Compound & Symmetry & System & Functional & Remark & Result & experiment \\
\hline
trigonal neodymium oxysulfide (Nd₂O₂S) & P-3m1 & (10-11) face, 9.0 Å film & DFT (PBEsol) & - & largest spin moment on one atom 2.853 μB & - \\
trigonal OsFeSrO₆ & P312 & - & DFT (r2SCAN) & doubtful: the cell isn't fully relaxed & largest spin moment on one atom 2.880 μB; energy of mixing from SrOs2O6 and SrFe2O6 in the P-31m structure -22.49 meV/atom & - \\
vanadium diselenide (VSe₂) & - & ultrathin sheet & EV93 & - & largest spin moment on one atom 1.007 μB & - \\
orthorhombic nickel orthovanadate (Ni₃V₂O₈) & Cmce & - & DFT (PBEsol) & - & largest spin moment on one atom 1.485 μB & ordered moment 2.4 μB (single crystal, for Ni, 0.1 K, single-crystal neutron diffraction) \\
orthorhombic Al₂Ru & Fddd & calcium incorporated on the ruthenium sublattice, 1 in 8 & WC & - & largest spin moment on one atom 0.000 μB & - \\
Gd2CuO4 & I4/mmm & - & HSEsol & - & largest spin moment on one atom 6.851 μB & - \\
monoclinic W₂VNbO₁₀ & C2 & - & DFT (r2SCAN) & doubtful: differences from other cells or methods may come from unequal k-meshes, smearings or other settings & largest spin moment on one atom 1.355 μB & - \\
TlMnVCl6 & P312 & - & hybrid DFT (HSE06) & - & largest spin moment on one atom 4.567 μB & - \\
trigonal VWTa₂S₈ & P3m1 & arsenic incorporated on the sulfur sublattice (site 6 of 8), 1 in 24 & HSE06+D3(BJ) & - & largest spin moment on one atom 1.133 μB & - \\
orthorhombic VSe₅ & Cmcm & ultrathin sheet, 1 layer & r2SCAN+SOC & - & largest spin moment on one atom 1.284 μB; largest orbital moment on one atom, in size 0.006 μB & - \\
monoclinic IrFeCa₂O₆ & C2/m & - & DFT (r2SCAN) & not the ground state & largest spin moment on one atom 3.951 μB & - \\
AgCoCl3 & Cmc21 & - & HISS & not the ground state & largest spin moment on one atom 2.690 μB & - \\